Compound  Symmetry  System  Functional  Result  experiment
Zr2MnOs  Fm-3m  -  r²SCAN  ρ_calc 9.88 g cm⁻³; atomisation energy per atom 5.99 eV atom⁻¹; electronic density of states at the Fermi level N(EF) 0.947 per eV per atom  -
Hf3(BO3)4  I432  -  r²SCAN  net magnetic moment μ 0.0 μ_B/atom  -
CaCuI3  P-3m1  -  r2SCAN+rVV10  net magnetic moment μ 0.0 μ_B/atom  -
Li3Ga2I6  P-31m  -  r2SCAN+rVV10  net magnetic moment μ 0.0 μ_B/atom  -
BiGeTaO6  P-1  -  r2SCAN+rVV10  net magnetic moment μ 0.0 μ_B/atom  -
elpasolite CLLC  -  -  TASK  TASK-calculated energy separation between the lowest direct gap and the fundamental gap 0.00 eV  -
NiZnSi  F-43m  -  r²SCAN  ρ_calc 6.15 g cm⁻³; energy relative to competing phases 129 meV per atom; atomisation energy per atom 3.81 eV atom⁻¹; electronic density of states at the Fermi level N(EF) 0.40 per eV per atom  -
Na2MgSnS4  I-4  -  r2SCAN+rVV10  ρ_calc 2.65 g cm⁻³; atomisation energy per atom 3.64 eV atom⁻¹  -
CrMnB8  P21212  -  GGA-PBE  ρ_calc 4.40 g cm⁻³; energy relative to competing phases -3 meV per atom; atomisation energy per atom 6.11 eV atom⁻¹; electronic density of states at the Fermi level N(EF) 0.11 per eV per atom  -
HfVCN  P4/nmm  -  r²SCAN  net magnetic moment μ 0.0 μ_B/atom  -
Ho2TmNbO7  Cm  -  GGA-PBE  E_f -3.4 eV atom⁻¹  -
AcSnN  P21/c  -  r2SCAN+rVV10  V/N 24 Å3/atom  -
chromium(III) oxychloride (CrOCl)  Pmmn  -  GGA-PBE  E_f -1.6 eV atom⁻¹  formation enthalpy = -566.47 kJ/mol (298 K)
Cs2AgBiCl6 double perovskite  Fm-3m  -  HSEsol  calculated minimum direct band gap 3.77 eV; ρ_calc 4.31 g cm⁻³; energy relative to competing phases -14 meV per atom  -
CrTiO3(OH)  Pmc21  -  r2SCAN+U  V/N 10 Å3/atom  -
LiCoO2  I-42d  -  r²SCAN  ρ_calc 3.82 g cm⁻³; energy relative to competing phases 191 meV per atom; atomisation energy per atom 4.56 eV atom⁻¹  LiCoO2 (layered rhombohedral, R-3m): density = 5.05 g/cm³
V2SbS4Cl3  P3  -  r²SCAN  ρ_calc 3.01 g cm⁻³; energy relative to competing phases 48 meV per atom; atomisation energy per atom 3.76 eV atom⁻¹  -
KYZrS4  Pmma  -  r2SCAN+rVV10  E_f -2.0 eV atom⁻¹  -
TiVC2  P63/mmc  -  r²SCAN  bulk elastic modulus 281 GPa  -
Ag2AcBS4  I-42m  -  HSE06  calculated minimum direct band gap 1.55 eV  -
NaSrP  P-62m  -  HSE06  calculated minimum direct band gap 2.00 eV; ρ_calc 3.10 g cm⁻³; energy relative to competing phases -74 meV per atom  -
PtTe  R-3m  -  GGA-PBE  net magnetic moment μ 0.0 μ_B/atom  -
Rb3Lu(O2)3  P63/m  -  r²SCAN  net magnetic moment μ 0.0 μ_B/atom  -
CsPtSn  P-43m  -  r²SCAN  ρ_calc 6.28 g cm⁻³; energy relative to competing phases 345 meV per atom; atomisation energy per atom 3.36 eV atom⁻¹  -
MnPd2O6  P2/m  -  r2SCAN+U  V/N 11 Å3/atom  -
ScVFeSi2  C2/m  no spin  r²SCAN  ρ_calc 4.86 g cm⁻³; atomisation energy per atom 5.00 eV atom⁻¹; electronic density of states at the Fermi level N(EF) 0.629 per eV per atom  -
CaMnO4  I41/amd  -  r²SCAN  V/N 14 Å3/atom  -
CaHgO2  R-3m  -  an optimally tuned hybrid with spin-orbit coupling  calculated bandgap energy 4.5 eV  -
CeTiGe  P4/nmm  -  GGA-PBE  largest local moment 0.73 μB; magnetic polarization J 0.12 T; magnitude of the spin polarization at the Fermi level 49 %; ferromagnetic stabilization energy relative to the lowest competing magnetic order 16 meV per magnetic atom  -
Cu2Cr2B2O11  C2/m  -  GGA-PBE  V/N 15 Å3/atom  -
L12 LuPt3  Pm-3m  -  GGA-PBE  V/N 17 Å3/atom  volume = 16.33 Å³/atom (diffraction)
Rb2CrF4  P4/mmm  -  HSE06  calculated bandgap energy 4.3 eV  -